DFT results

Crystal & Space group & System & experiment & Method & Remark & Magnetic moment [μB/atom] \\
\hline
quaternary Heusler MnCoNiSn & - & under biaxial strain of +1% in the (001) plane & unstrained MnCoNiSn (F-43m): saturation moment per atom = 1.2 μB (5 K, magnetisation isotherm to 50 kOe) & LDA & - & 1.17 \\
D019 Fe$_{3}$Ga & - & under biaxial strain of +0.8% in the (10$\bar{1}$0) plane & - & MS-B86bl & - & 1.76 \\
tetragonal Fe$_{4}$Al$_{3}$ & I4/mmm & ε_[001] = +1.5%, uniaxial & - & r²SCAN & - & 1.34 \\
trigonal Ba$_{2}$TiMnSe$_{6}$ & P$\bar{3}$m1 & under biaxial strain of +1.5% in the (0001) plane & - & r2SCAN+SOC & not the ground state & 0.30 \\
Heusler Co$_{2}$MnGa & Fm$\bar{3}$m & - & saturation moment per atom = 1.012 μB (L21 full Heusler (Cu2MnAl type), magnetometry) & vdW-DF-cx & - & 1.02 \\
Ti2FeAl3 & R-3m & - & - & AM05 & - & 0.21 \\
cubic TaCuCo$_{4}$ & F$\bar{4}$3m & - & - & r²SCAN & - & 0.93 \\
monoclinic CoNi$_{2}$Fe$_{3}$ & C2/m & - & - & PBEsol+SOC & - & 1.70 \\
cubic CrAu$_{3}$ & Pm$\bar{3}$m & - & - & optB86b-vdW & not the ground state & 0.00 \\
cubic FeVF$_{6}$ & Fm$\bar{3}$m & - & - & PBEsol & not the ground state; doubtful: the cells may be in different spin or electronic states, so their differences needn't come from the stated change & 0.71 \\
monoclinic K$_{2}$SrCdNiS$_{4}$ & Cm & - & - & HSE06 & - & 0.22 \\
Cr2Ni3Pt3 & Fmmm & - & - & PBEsol & - & 0.57 \\
triclinic RhO$_{2}$F$_{6}$ & P$\bar{1}$ & - & - & HSE06+D3(BJ) & - & 0.11 \\
tetragonal Nb$_{3}$Fe$_{2}$Pd & P4/mmm & - & - & LDA & - & 0.28 \\
1T-manganese diselenide & - & under biaxial strain of +2.25% in the (0001) plane & MnSe2 (P-3m1): saturation moment per atom = 1.3 μB (monolayer, film, approximate, MBE-grown on GaSe-seeded GaAs) & r2SCAN+rVV10+SOC & - & 1.02 \\
VS2 & R3m & -1.2% uniaxial strain along [1-100] & - & r2SCAN+rVV10 & - & 0.33 \\